DFT results

Q: What does HSE06 give for Mn9Si2Ge [P-3m1] (remark: doubtful)?
A: The atomic volume is 16.4 Å^3/atom.

Q: What does BLYP give for Al5AuIrLa (100) [Imm2] (10.3 Å slab) (remark: doubtful: it includes the strain energy of another functional's geometry)?
A: The specific surface energy is 0.91 J m⁻².

Q: What does r2SCAN give for Hf3O8Zr [Pm]?
A: The crystal density is 10.59 g/cm³, the average nearest-neighbor distance ⟨d_NN⟩ is 2.131 Å, the unit cell dimension a is 5.533 Å, the unit-cell edge length b is 3.313 Å, the lattice parameter c is 6.455 Å and the interaxial angle β in the conventional cell is 90.19 degrees.

Q: What does PBEsol give for Ag2GeK2Se4 (010) [Fddd] (10.2 Å slab)?
A: The IP is 5.09 eV.

Task: estimate the PBEsol result for the (101) surface of Nb2Co2In [P4/mbm] (8.4 Å film).
Answer: DOS near E_F (about ±0.2 eV) 0.972 states/eV per atom

Q: What does r2SCAN+rVV10 give for the neutral N interstitial in C4Si2Ta3Ti3 [P-3m1] (48 atoms per supercell)?
A: The DOS near E_F (about ±0.4 eV) is 0.312 states/eV per atom.

Task: estimate the r2SCAN result for the (10-10) surface of TiPo [P63/mmc] (6.5 Å film).
Answer: average nearest-neighbor distance ⟨d_NN⟩ 2.892 Å, slab thickness between the outermost nuclei 5.277 Å and shortest nearest-neighbor distance 2.888 Å

Task: estimate the HSE06 result for I4Na2Sn [Cmmm].
Answer: atomic volume 39.3 Å^3/atom

Task: estimate the rev-vdW-DF2 result for a neutral S-on-Se antisite (site 1 of 5) in Hf3Zr2S5Se5 [P3m1] (45-atom cell, from the pure elements).
Answer: formation energy -0.55 eV

Q: What does r2SCAN give for substitutional S on the Br site in Ba3BrInSe4 [Fmmm] (site fraction 1/4)?
A: The substitutional energy is 2.50 eV.

Q: What does PET-OMat-S (machine-learned potential) give for a neutral Ga-on-Zr antisite defect in GaZnZr4 [I422] (24-atom supercell, referenced to the pure elements)?
A: The formation energy is 0.20 eV.

Task: estimate the LDA result for L12 AlPt3 (remark: doubtful: it includes the strain energy of another functional's geometry).
Answer: heat of formation -0.71 eV/atom
When AlPt3 (P4/mbm) is measured, the formation enthalpy is -280 kJ/mol (quoted from the de Boer 1988 and Pretorius 1991 compilations).

Q: What does r2SCAN+D3(BJ) give for a two-dimensional crystal of Cu2Sb2Se5 [C2/m] (2 ML)?
A: The average nearest-neighbor distance ⟨d_NN⟩ is 2.416 Å, the thickness d from the bottommost to the topmost atom is 14.61 Å and the mean layer spacing is 8.633 Å.

Task: estimate the r2SCAN+D3(BJ) result for a two-dimensional crystal of At2FLa [R3m] (1-layer slab).
Answer: energy of cleavage 0.24 J m⁻²

Q: What does r2SCAN give for the (100) surface of Zn3SSeTe [Imm2] (4.0 Å film)?
A: The specific surface energy is 0.31 J m⁻².

Q: What does HSE06 give for CTi2V (11-20) [P6_3/mmc] (5.9 Å slab)?
A: The calculated bandgap energy is 0.00 eV.

Task: estimate the SevenNet-l3i5 (machine-learned potential) result for Ge substituting for As (next to 2 B) in InGaBAs3 [Imm2] (1 in 15).
Answer: substitutional energy 0.34 eV

Task: estimate the PBEsol result for substitutional Cs on the K site in rinneite Cl6FeK3Na (site fraction 1/12) (remark: doubtful: the cells may differ in a second way, such as a distortion that only some of them made, so their differences needn't come from the stated change).
Answer: calculated width of the largest electronic gap close to E_F 1.207 eV and calculated E_LUMO − E_HOMO 0.072 eV

Q: What does optB88-vdW give for neutral interstitial Bi in Bi2PtSc6 [P31m] (27-atom supercell, referenced to the pure elements) (remark: doubtful: it includes the strain energy of another functional's geometry)?
A: The formation energy is 1.54 eV.

Task: estimate the HSE06 result for a neutral Sc vacancy (next to 2 B, 2 Br and 2 Cl) in Sc4BBrCl4 [C2/m] (30-atom cell, from the pure elements) (remark: doubtful: it includes the strain energy of another functional's geometry).
Answer: formation energy 2.60 eV

Task: estimate the PBEsol result for substitutional Lu on the Sc site in BaNi9Sc2 [R-3m] (Lu doping level: 25%).
Answer: unit cell dimension a 4.918 Å, lattice parameter c 23.60 Å, mean dopant–neighbour distance over the 16 closest atoms 2.917 Å and volume change per atom 0.925 %

Q: What does HSE06 give for AuBr3I2K2 [P1] (remark: doubtful)?
A: The directional harmonic mean hole mass ⟨1/m_h*⟩⁻¹ is 0.279 m0.

Q: What does PET-OMat-S (machine-learned potential) give for a neutral vacancy on the P sublattice in La2PSr [Cm] (36-atom supercell, referenced to the pure elements)?
A: The formation energy is 3.79 eV.

Task: estimate the r2SCAN+rVV10 result for orthorhombic LaScO3 [Pnma].
Answer: calculated width of the largest electronic gap close to E_F 4.498 eV and calculated E_LUMO − E_HOMO 4.498 eV
Measurements on it find a band gap of 6.0 eV (onset of optical conductivity).